Task: estimate the WC result for LuAuSn intermetallic (space group P63mc) (P = 4.5 GPa).
Answer: volume 21.3 A^3/atom
Measurements on LuAuSn (F-43m) at ambient pressure find a volume of 23.58 Å³/atom (diffraction).

Q: What does r2SCAN+rVV10 give for Li2TaNbO6 (lithium tantalum niobium oxide) (space group R-3)?
A: The formation energy from the elements is -2.89 eV atom⁻¹.

Task: estimate the WC result for LiHgSn intermetallic (space group P63/mmc).
Answer: DOS within ~0.2 eV of EF 0.486 states/eV per atom

Q: What does PBE+D3(BJ) give for WS2 (space group P63/mmc) (+3.6% biaxial strain in the (0001) plane)?
A: The volume is 18.5 A^3/atom.
Experimentally, unstrained WS2 (P63/mmc) has a volume of 17.68 Å³/atom (diffraction).

Task: estimate the r2SCAN meta-GGA result for Sn2Si4C5Ge (space group Cm).
Answer: unit-cell edge length a 12.64 Å, b-axis length 3.342 Å, c-axis lattice parameter 8.066 Å, calculated density 4.891 g/cm^3, average nearest-neighbor distance 1.963 Å and β (conventional cell) 105.9 °

Task: estimate the PET-OMat-S (machine-learned potential) result for Pb3Ge2Se5 (space group R-3m).
Answer: C44 42.44 GPa

Task: estimate the DFT (PBE) result for GaAlN2 (gallium aluminum nitride) (space group P3m1) (under biaxial strain of -1.6% in the (11-20) plane).
Answer: strain energy 6.829 meV/atom and average in-plane stress (σxx + σyy)/2 (tensile > 0) -6.110 GPa

Q: What does DFT (PBEsol) give for an isolated sheet of Sb2Te3 (remark: doubtful)?
A: The orientationally averaged effective hole mass (harmonic average) is 0.711 m_e.

Task: estimate the HSE06@PBE result for In2AlP3 (space group P3m1).
Answer: calculated Eg 1.77 eV

Task: estimate the DFT (PBEsol) result for TaNb3P4 (tantalum niobium phosphide) (space group C2) ([100] axis strained uniaxially by -0.5%).
Answer: volume 15.5 A^3/atom

Q: What does DFT (PBE) give for CaCN2 (space group R-3m) (+4.5% shear strain between [0001] and [1-100]) (remark: without LO-TO splitting)?
A: The top zone-centre optical mode is 2048 cm^-1.
Measurements on unstrained CaCN2 (R-3m) find a highest zone-centre phonon of 2031 cm⁻¹ (powder, IR absorption).

Q: What does GFN1-xTB (tight binding) give for MoWSe4 (molybdenum tungsten selenide) (space group P-3m1) ([11-20] axis strained uniaxially by +1.2%)?
A: The calculated minimum vertical band gap is 1.179 eV.
Measurements on unstrained MoWSe4 (alloy, P63/mmc) find a smallest direct gap of 1.6 eV (80 K, reflectance).

Task: estimate the DFT-LDA result for β-SiC.
Answer: ΔE (vs. P3m1 phase) -547.8 meV/atom

Q: What does r2SCAN meta-GGA give for Nb3Ni3SnGeSi2 (space group Pm)?
A: The volume is 15.6 A^3/atom.

Q: What does PBE+D3 give for Cs2FCl (space group R-3m)?
A: The electron effective mass m* is 0.42 m_e.

Task: estimate the SevenNet-l3i5 (machine-learned potential) result for Tl2CO (space group P3m1).
Answer: GH 25.22 GPa, Hill-averaged Young's modulus 67.36 GPa, C11 109.7 GPa, C12 58.79 GPa, C13 46.10 GPa and C33 96.35 GPa

Q: What does r2SCAN+D3(BJ) give for In (space group Pm-3m)?
A: The volume is 27.6 A^3/atom.
As measured, In (I4/mmm) has a volume of 25.49 Å³/atom (diffraction).

Task: estimate the rev-vdW-DF2 result for Sn2MgO3 (tin magnesium oxide) (space group P4/nmm) (under biaxial strain of -1.5% in the (001) plane).
Answer: lattice strain Δd/d0 of the (001) planes 1.433 %

Task: estimate the DFT (PBE) result for CSi9 (space group I-4m2).
Answer: calculated density 2.420 g/cm^3, average nearest-neighbor distance 2.257 Å, unit-cell edge length a 3.710 Å, c-axis lattice parameter 26.41 Å and mean bond length between the C site and its 4 nearest neighbours 2.097 Å

Task: estimate the DFT (PBE) result for Ge2Si3 (space group R3m) (under biaxial strain of +1.2% in the (0001) plane).
Answer: strain energy 3.643 meV/atom and average in-plane stress (σxx + σyy)/2 (tensile > 0) 2.174 GPa

Q: What does PBE+U give for Bi3Fe2CoO9 (bismuth iron cobalt oxide) (space group C2/m)?
A: The calculated gap between occupied and unoccupied bands at the sampled k-points (may overestimate the band gap, reported as 0 below 0.1 eV) is 1.30 eV.

Task: estimate the DFT (PBEsol) result for 3R-AgGaO2.
Answer: B0 156 GPa
Measurements on it find a bulk modulus of 169 GPa (3-layer polytype, powder, synchrotron XRD to 9.7 GPa).

Q: What does PET-OMAD-S+D3(BJ) (machine-learned potential) give for ZrPtSe4 (zirconium platinum selenide) (space group P2/m) (remark: without LO-TO splitting)?
A: The top zone-centre optical mode is 261 cm^-1.

Task: estimate the DFT (PBEsol) result for Gd2O2Se (space group I4/mmm).
Answer: calculated density 7.993 g/cm^3, average nearest-neighbor distance 2.447 Å, unit-cell edge length a 3.823 Å, c-axis lattice parameter 12.09 Å and mean bond length between the Se site and its 22 nearest neighbours 3.570 Å

Task: estimate the DFT-LDA result for tetragonal SrRuO3 (space group I4/mcm).
Answer: magnetization M 0.17 μB/atom
When SrRuO3 (perovskite) is measured, the saturation moment per atom is 0.32 μB (approximate, ground state).

Task: estimate the DFT (PBE) result for rhombohedral CsGeCl3 (space group R3m).
Answer: frequency of the lowest Γ-point optical mode (negative values denote imaginary frequencies) 24.92 cm^-1

Q: What does PBE+U give for BiCrO2F2 (space group C2/c)?
A: The formation energy from the elements is -2.40 eV atom⁻¹.

Task: estimate the DFT (PBEsol) result for FePdNiPt intermetallic (space group P4/mmm) (+2.4% biaxial (001) strain at constant perpendicular cell length) (remark: doubtful).
Answer: strain energy 21.49 meV/atom

Task: estimate the LAK result for rock-salt LaAs (space group Fm-3m).
Answer: volume 30.9 A^3/atom
In the lab, it shows a volume of 28.72 Å³/atom (diffraction).

Q: What does DFT-LDA give for CdSnO3 (cadmium tin oxide) (space group C2/m) (-2.4% biaxial (100) strain at constant perpendicular cell length) (remark: doubtful)?
A: The orientationally averaged effective hole mass (harmonic average) is 1.068 m_e.

Q: What does SevenNet-0 (machine-learned potential) give for Ti2Mo9Cu intermetallic (space group C2/m)?
A: The volume is 15.5 A^3/atom.

Task: estimate the DFT-LDA result for lonsdaleite (C) (under biaxial strain of +2% in the (0001) plane).
Answer: orientationally averaged effective hole mass (harmonic average) 0.463 m_e
In the lab, C (diamond, Fd-3m) shows a hole mass of 1.1 m_e (single crystal, 1e+16 carriers per cm³, 300 K, type IIb, p-type, optical).